DFT results

| compound | symmetry | system | theory | magnetic moment [μB per atom] | measured |
|---|---|---|---|---|---|
| intermetallic Mg4CoCu3 | #123 | - | r2SCAN+SOC | 0.2 | - |
| intermetallic Co2IrNi3Ga2 | #115 | (001) plane strained biaxially by -0.75% | r2SCAN+rVV10 | 0.6 | - |
| Sr2NiO4 (strontium nickel oxide) | #227 | - | MS1 | 0.3 | - |
| intermetallic Fe3Sn | #194 | magnetic moments in a 120° arrangement | DFT (PBEsol) | 0.0 | Fe3Sn (P63/mmc): saturation moment per atom 1.7 μB (single crystal, 2 K, SQUID magnetometry) |
| Fe4Ir2GaSn | P-4m2 | on the lattice of Fe4Ir2GaGe | HSE06 hybrid DFT | 1.5 | - |
| Rh3VAs4 (rhodium vanadium arsenide) | #6 | - | DFT-LDA | 0.1 | - |
| CaCoF5 (calcium cobalt fluoride) | #12 | - | r2SCAN meta-GGA | 0.0 | - |
| MgInMnCl6 | P312 | - | vdW-DF2 | 0.5 | - |